Computed values

titanium chromium phosphide TiCrP (#189), at 5 gigapascals by r2SCAN -> lattice constant a 6.338 Å, cell length c 3.202 Å, volumetric mass density 5.851 g cm⁻³, average nearest-neighbor distance 2.379 Å, d$_{min}$(P–first shell) 2.273 Å, longest P–X distance (X = first-shell neighbor) 2.506 Å [lab value: TiCrP (P-62m) at ambient pressure: a = 6.4, c = 3.29 Å (diffraction)]
Ba$_{2}$F$_{12}$GeSi (#12) by optB86b-vdW -> theoretical smallest direct gap 6.158 eV
GeSi$_{5}$ (#156) by PBEsol -> cell volume per atom 20.5 Å³ per atom
WTi$_{3}$ intermetallic (#10) by PET-OMat-S (machine-learned potential) -> formation energy per atom 0.00 eV/atom
As$_{2}$Ga$_{5}$P$_{2}$Sb (#119), biaxially strained by +1.2% in the (001) plane by PBEsol -> cell volume per atom 23.0 Å³ per atom
La2FeAlO6 (P4/mmm), at 20 GPa by PBE+U (remark: doubtful) -> maximum local spin moment 4.029 μ_B
Hg$_{3}$Se$_{2}$Te$_{3}$Zn$_{2}$ (#160), -1.2% [11$\bar{2}$0] uniaxial strain by PBE -> cell volume per atom 31.2 Å³ per atom
CdZnO2 (I41/amd) by PBEsol -> cell volume per atom 11.4 Å³ per atom
tungsten molybdenum sulfide WMoS$_{4}$, 2D sheet by PBEsol -> CBM depth below vacuum 5.66 eV
LaO$_{7}$Si$_{2}$Y (#5) by HSE06@PBE -> theoretical smallest direct gap 6.686 eV
ZrVSi4 (F222) by PBEsol -> DOS within ~0.2 eV of E$_{F}$ 0.299 states/eV per atom
Ni$_{4}$Zn intermetallic (#166) by PBE -> DOS within ~0.2 eV of E$_{F}$ 1.416 states/eV per atom, spin polarisation near the Fermi level -63.18 %, maximum local spin moment 0.621 μ_B
Pt2Mo-type Ni$_{2}$V, +1.5% [100] uniaxial strain by PET-OMAD-S (machine-learned potential) -> E$_{strained}$ − E$_{unstrained}$ 1.565 meV atom⁻¹, applied uniaxial stress (σ > 0 for tension) 2.846 GPa
magnesite (magnesium carbonate) (#167), biaxially strained by +1% in the (0001) plane by GLLB-SC -> theoretical band-gap energy 8.51 eV
TiCu intermetallic (#166) by revPBE (remark: doubtful: it includes the strain energy of another functional's geometry) -> formation energy per atom 0.14 eV/atom [lab value: TiCu (P4/nmm): formation enthalpy -0.115 eV/atom (powder, calorimetry)]
NbCd (Pmma), +0.5% biaxial strain in the (001) plane by CHGNet 0.3.0 (machine-learned potential) -> E$_{strained}$ − E$_{unstrained}$ 0.471 meV atom⁻¹, mean in-plane stress σ$_{∥}$ (positive = tensile) 0.804 GPa
indium gallium aluminum arsenide InGa$_{2}$Al$_{2}$As$_{5}$ (#44) by TPSS -> theoretical smallest direct gap 0.605 eV
rock-salt TiN (Fm-3m), at 6 GPa by PET-OMAD-S (machine-learned potential) -> cell volume per atom 9.1 Å³ per atom [lab value: TiN (Fm-3m) at ambient pressure: volume 9.51 Å³/atom (diffraction)]
rubidium indium titanium oxide RbInTi$_{2}$O$_{6}$ (#121), at 4 gigapascals by PW91 -> cell volume per atom 11.7 Å³ per atom
BInN$_{2}$ (#164) by rev-vdW-DF2 -> volumetric mass density 4.698 g cm⁻³, average nearest-neighbor distance 1.840 Å, lattice constant a 2.632 Å, cell length c 18.10 Å, mean distance between the indium site and the 3 closest atoms 2.632 Å
InGaSb2 (P3m1) by PET-OMat-S (machine-learned potential) (remark: without LO-TO splitting) -> highest-frequency Γ mode without LO–TO splitting 189 cm⁻¹
cesium rubidium osmium oxide CsRbOs$_{4}$O$_{12}$ (#119), biaxially strained by -2% in the (001) plane by PBEsol -> DOS within ~0.4 eV of E$_{F}$ 0.510 states/eV per atom, mean in-plane stress σ$_{∥}$ (positive = tensile) -4.736 GPa
orthorhombic indium monosulfide, biaxially strained by -2.25% in the (001) plane by LDA (VWN) (remark: doubtful: it includes the strain energy of another functional's geometry) -> E$_{strained}$ − E$_{unstrained}$ -0.296 meV atom⁻¹
ζ′-Au$_{5}$Sn, biaxially strained by -0.75% in the (0001) plane by r2SCAN (remark: doubtful: the k-mesh, or the interpolation on it, may be too coarse) -> (0001) out-of-plane strain 0.927 %